Calculated properties

With DFT-r2SCAN, we obtain for PtAlSn [F$\bar{4}$3m] a cell volume per atom of 19.5 Å³/atom. With PET-MAD-S 1.6 (machine-learned potential), we obtain for Ba2MgB2S6 [C2/m] a G$_{VRH}$ of 19.69 GPa, an isotropic Young's modulus in the Voigt–Reuss–Hill (VRH) scheme of 51.34 GPa, a polycrystalline Poisson's ratio ν (Hill average) of 0.303, a polycrystalline longitudinal sound velocity of 4.514 km/s, an aggregate shear-wave velocity V$_{S}$ of 2.397 km/s and a Debye characteristic temperature from elastic data of 282.1 K. Calculations on SOCl$_{2}$ [P2$_{1}$/m] (at p = 2 GPa) with HSE06+D3(BJ) (remark: without LO-TO splitting) yield an ω$_{max}$(Γ) of 1274 cm^-1. Calculations on VSe [P63/mmc] with r2SCAN-L (remark: not the ground state) yield a mean density of states in a window of roughly ±0.2 eV centred on E$_{F}$ of 0.346 states/eV per atom, an average v$_{F}$ of 3.013 10⁵ m/s, a DOS spin polarization near E$_{F}$ of 3.02 % and a max. atomic spin moment m$_{s}$ of 2.512 Bohr magnetons. With DFT-HSE06, we obtain for MgYCuZn [F-43m] (on the lattice of MgScCuZn) (remark: without LO-TO splitting) an ω$_{max}$(Γ) of 266 cm^-1. With DFT-PBEsol, we obtain for Sn$_{2}$Pb$_{3}$Si$_{3}$ [Cmm2] ((001)-plane biaxial strain: +1%, cell clamped out of plane) a theoretical VBM–CBM gap of 0.00 eV. With HISS, we obtain for ordered MgS$_{0.8}$Te$_{0.2}$ [I$\bar{4}$m2] a theoretical direct band gap of 3.227 eV. Calculations on Ca$_{3}$La$_{3}$As$_{2}$PS$_{3}$ [Cm] with LAK (remark: doubtful: it includes the strain energy of another functional's geometry) yield an E$_{f}$ of -2.03 eV atom⁻¹. Calculations on SiSe$_{2}$ [C222] with HSEsol yield a theoretical direct band gap of 1.671 eV. Calculations on Sb$_{4}$Se$_{3}$ [R$\bar{3}$m] (+2% uniaxial deformation along [1$\bar{1}$00], cell otherwise fixed) with rev-vdW-DF2 yield a lowest q = 0 optical phonon frequency ν$_{opt}$ (minus sign if imaginary) of 27.41 cm^-1. Calculations on Sb$_{2}$Se [P4/nmm] with DFT (LDA) yield an E$_{f}$ of 0.08 eV atom⁻¹. With MACE-MPA-0 (machine-learned potential), we obtain for MgLaNO [Pmc2$_{1}$] a cell volume per atom of 16.7 Å³/atom. Calculations on AuBe [P2$_{1}$3] with DFT-r2SCAN yield an electron-phonon coupling strength λ of 0.716 and an electron mean free path at 300 K of 6.964 nm. Experimentally, it has an electron–phonon coupling constant of 0.54 (cubic FeSi-type B20, by McMillan's formula, specific heat and McMillan inversion). Calculations on Rh2ZnAl [Fm-3m] (+1% uniaxial strain along [001]) with DFT-PBEsol yield a mean density of states in a window of roughly ±0.2 eV centred on E$_{F}$ of 0.282 states/eV per atom, an average v$_{F}$ of 7.645 10⁵ m/s, a strain energy of 0.890 meV atom⁻¹ and a σ (uniaxial, tension positive) of 2.144 GPa. Calculations on NiAlAs [F$\bar{4}$3m] with HISS yield a lowest q = 0 optical phonon frequency ν$_{opt}$ (minus sign if imaginary) of 214.3 cm^-1. Calculations on LiKSO$_{4}$ [I$\bar{4}$] with DFT-r2SCAN (remark: without LO-TO splitting) yield an ω$_{max}$(Γ) of 1126 cm^-1. Calculations on ScInPbCl$_{6}$ [P312] (in the ScInPbBr$_{6}$ lattice) with DFT (LDA) yield a theoretical VBM–CBM gap of 3.01 eV. Calculations on PdCd$_{2}$ [P$\bar{3}$m1] with M06-SX yield a theoretical VBM–CBM gap of 0.00 eV. Calculations on ordered Mg$_{0.5}$Cd$_{0.25}$Zn$_{0.25}$Se [P$\bar{4}$m2] with r2SCAN+D4 yield a hole effective mass (harmonic mean over directions) of 0.438 m₀. With DFT-r2SCAN, we obtain for BaTeF$_{6}$ [C2/m] a theoretical direct band gap of 4.817 eV. Calculations on Cs$_{2}$BaH$_{4}$ [I4/mmm] with DFT-HSE06 yield a theoretical direct band gap of 3.438 eV. Calculations on ordered CdS$_{0.6}$Se$_{0.4}$ [I$\bar{4}$m2] (uniaxial [001] strain of +2%) with SevenNet-l3i5 (machine-learned potential) yield a strain energy of 0.863 meV atom⁻¹ and a σ (uniaxial, tension positive) of 0.520 GPa. With DFT-HSE06, we obtain for FrK$_{3}$I$_{4}$ [Cmmm] a theoretical VBM–CBM gap of 4.64 eV. With DFT-PBEsol, we obtain for ordered InP$_{0.5}$As$_{0.5}$ [R3m] ((0001) plane strained biaxially by +2%) (remark: doubtful: the gap is so narrow that the bands may be crossed or inverted) a theoretical VBM–CBM gap of 0.03 eV.